Calculated properties

[DFT-r2SCAN] CsKAgScCl6 in F-43m: formation energy from the elements = -2.05 eV/atom
[DFT-PBEsol] CuGaSTe in R3m, rhombohedral, -2% uniaxial strain along [0001] (remark: doubtful): minimum distance from S to its nearest neighbors = 2.201 angstrom
[PET-MAD-S 1.6 (machine-learned potential)] InN2Sc in C2/m, monoclinic: Voigt–Reuss–Hill shear modulus = 118.5 GPa, Young's modulus (Voigt–Reuss–Hill average) = 295.2 GPa
[PET-OMAD-S (machine-learned potential)] Ag3Al2Cu3 in Pm, monoclinic: lowest zone-centre optic mode frequency (negative when imaginary) = 67.56 1/cm
[rev-vdW-DF2] Ge3Si3N8 in Pm, -1% uniaxial strain along [001]: effective mass of electrons = 0.37 m0
[DFT-PBE] WP in P-6m2: mean atomic volume = 14.7 Å3/atom [measured: WP (Pnma): volume 14.39 Å³/atom (diffraction)]
[DFT-PBE] Ag6MoO8Si in R3, rhombohedral, +1.5% biaxial strain in the (10-10) plane: calculated band-gap energy = 0.81 eV
[r²SCAN+D4] MgO2Zn in P3m1, trigonal, -2% biaxial strain in the (10-10) plane: one-third of the trace of the high-frequency dielectric tensor = 3.706, direction-averaged n(0) = 1.925
[DFT (LDA)] α-Si3N4 in P31c (remark: doubtful: it includes the strain energy of another functional's geometry): formation energy from the elements = -1.40 eV/atom [measured: formation enthalpy -828.7 kJ/mol (powder, 298.15 K, fluorine combustion calorimetry)]
[DFT-PBEsol] InLaO3 in R-3c, rhombohedral: mean atomic volume = 13.9 Å3/atom [measured: InLaO3 (Pnma): volume 13.97 Å³/atom (295 K, diffraction)]
[DFT-PBE] CoCuFePd in Pmmm, orthorhombic: magnetization M = 1.24 μB/atom
[DFT-PBE] SnGe2SiO8 in P2: unit-cell parameter a = 4.446 angstrom, cell length b = 5.427 angstrom, lattice constant c = 4.873 angstrom, theoretical density = 5.937 g/cm³, mean distance to the closest neighbouring atom = 1.853 angstrom, β (conventional cell) = 92.17 degrees
[PBE+U] F6KV in P4_2/mcm, tetragonal: magnetization M = 0.00 μB/atom
[DFT-PBEsol] LiNbNCl in P-6m2: mean atomic volume = 13.1 Å3/atom
[r²SCAN+D3(BJ)] cubic CsF3Pb in Pm-3m, cubic: effective mass of electrons = 0.43 m0
[DFT-PBEsol] Si6TaW2 in Fmmm, orthorhombic: N(E) within ~0.2 eV of E_F = 0.268 states/eV per atom